Simulation summary

Calculations on Hg2SeS in P-4m2 (-2.4% biaxial strain in the (100) plane) with PBE yield a V/N of 28.3 Å^3/atom.
With PBE, we obtain for TiSiO4 in Cmmm (+2.4% uniaxial strain along [100]) a softest optical mode frequency at q = 0 (negative if unstable) of -134.8 cm⁻¹.
With PBE+U, we obtain for Al₁₄EuLa₃Rh₂ in Imm2 a magnetic moment of 0.35 μ_B/atom.
Calculations on a two-dimensional crystal of Se₆SnTaZr with PBE yield a mean nearest-neighbor separation of 2.644 Å, a separation of the outermost nuclei along the surface normal of 3.123 Å, a length of lattice vector a of 6.633 Å and a mean distance d_avg of the 6 nearest atoms from the Sn site of 2.806 Å.
With PET-OMat-S (machine-learned potential), we obtain for Pt6GeSi2 in P-6 (+2% uniaxial strain along [0001]) a V/N of 15.3 Å^3/atom.
With HSE06@PBE, we obtain for AsClLaRb in R3m ((0001) biaxial strain, ε_∥ = +1%, ε_⊥ = 0) a calculated bandgap of 2.70 eV.
Calculations on NZr in P6₃/mmc (-3% uniaxial deformation along [1-100], cell otherwise fixed) with PBEsol yield a DOS within ~0.2 eV of E_F of 0.278 states/eV per atom.
With LDA, we obtain for ZnSnO2 in P4mm a m_h* (harmonic average over directions) of 1.049 m0.
With MACE-MPA-0 (machine-learned potential), we obtain for La₃O₆Y in P3m1 (-1% [1-100] uniaxial strain) a V/N of 15.9 Å^3/atom.
When unstrained NiO (Fm-3m) is measured, the volume is 9.08 Å³/atom (diffraction). With PBEsol, we obtain for NiO in R-3m (+3% [11-20] uniaxial strain) a V/N of 8.8 Å^3/atom.
Calculations on WMoN2 in P3m1 (+1.5% biaxial strain in the (10-10) plane) with PBE yield a lattice parameter c of 6.447 Å, a density ρ of 10.65 g/cm³, a mean nearest-neighbor separation of 2.019 Å, a minimum first-shell distance around W of 2.009 Å, a distance from tungsten to the furthest atom in its first coordination sphere of 2.089 Å and a strain along the (10-10) plane normal of -1.705 %.
Measurements on NaSb (P21/c) find a band gap of 0.82 eV. Calculations on NaSb in P21/c with PBEsol yield a calculated smallest valence-to-conduction band gap at the same k-point of 0.604 eV.